tetragonal LaMnSi (P4/nmm, no. 129)
functional: r2SCAN
density ρ: 5.54 g/cm^3
decomposition energy (negative if stable): -43 meV atom⁻¹
cohesion energy: 4.55 eV/atom

Li2PdH2 (I4/mmm)
functional: r2SCAN
atomic volume: 9.8 Å³/atom

monoclinic Nb2O5 (C2/m, no. 12), compare: structure
functional: LDA
DFT-LDA atomic volume: 12.76 Å³/atom
LDA-calculated formation enthalpy ΔH_f at 0 K: -2.930 eV/atom
experiment: volume 14.64 Å³/atom (diffraction); Nb2O5 (phase not stated): formation enthalpy -1940 kJ/mol (298 K)

In16Ga15Si2P31 (P1)
functional: r2SCANh
magnetization M: 0.00 μ_B/atom

triclinic Cs3SeS4 (P-1, no. 2)
functional: r2SCAN+rVV10
enthalpy of formation: -0.93 eV/atom

Cs2CuNbTe4 (Fddd)
functional: r2SCAN
density ρ: 4.75 g/cm^3
decomposition energy (negative if stable): 2 meV atom⁻¹
cohesion energy: 3.44 eV/atom

trigonal KY3Hf4Sb2Te2O24 (P-3, no. 147)
functional: r2SCAN
density ρ: 6.29 g/cm^3
decomposition energy (negative if stable): 71 meV atom⁻¹
cohesion energy: 5.94 eV/atom

Ag15Hg2Al15O32 (C2/m)
functional: r2SCAN
enthalpy of formation: -2.03 eV/atom

tetragonal Cs4AuI3 (P4/mmm, no. 123)
functional: r2SCAN+rVV10
density ρ: 5.16 g/cm^3
decomposition energy (negative if stable): 14 meV atom⁻¹
cohesion energy: 2.81 eV/atom

monoclinic CdGa4S7 (C2, no. 5)
functional: r2SCAN
atomic volume: 22.3 Å³/atom

trigonal Ni9RuCu2 (P-3m1, no. 164), (10-11) facet
functional: r2SCAN
γ_surf: 2.28 J m-2

rhombohedral Y2Ru3Ir (R-3m, no. 166), (01-15) facet
functional: r2SCAN
work function: 3.75 eV

monoclinic Ti24N31 (C2/m, no. 12)
functional: r2SCAN
density ρ: 4.56 g/cm^3
decomposition energy (negative if stable): 89 meV atom⁻¹
cohesion energy: 6.39 eV/atom
DOS at the Fermi level: 0.13 per eV per atom

hexagonal Ni7In4 (P63/mmc, no. 194)
functional: r2SCAN
density ρ: 9.30 g/cm^3
cohesion energy: 3.92 eV/atom
DOS at the Fermi level: 0.504 per eV per atom

monoclinic WMoO6 (P21/m, no. 11)
functional: r2SCAN+U+rVV10
enthalpy of formation: -1.99 eV/atom

Y2Sc3Si4 (Pnma)
functional: LDA
bulk elastic modulus: 102 GPa

monoclinic GeSi4C5 (P21, no. 4), (10-3) facet
functional: r2SCAN
γ_surf: 2.49 J m-2

tetragonal ScAsS (P4/nmm, no. 129), (101) facet
functional: r2SCAN+rVV10
γ_surf: 0.79 J m-2

tetragonal RhSn2 (I4/mcm, no. 140), (332) facet
functional: r2SCAN
γ_surf: 0.95 J m-2

trigonal KSc6Hf2N9 (P-3m1, no. 164)
functional: r2SCAN
enthalpy of formation: -2.00 eV/atom

orthorhombic Ti3V5Co8Cu3Si8 (Pmm2, no. 25), (100) facet, non-spin-polarized
functional: r2SCAN
γ_surf: 2.52 J m-2

Ta8AsS (P4mm)
functional: r2SCAN
magnetization M: 0.00 μ_B/atom

tetragonal Ti3AlGeSi4 (I41/amd, no. 141), (001) facet
functional: r2SCAN
γ_surf: 1.76 J m-2

cubic Pd5Sn8 (Pm-3m, no. 221)
functional: r2SCAN
magnetization M: 0.00 μ_B/atom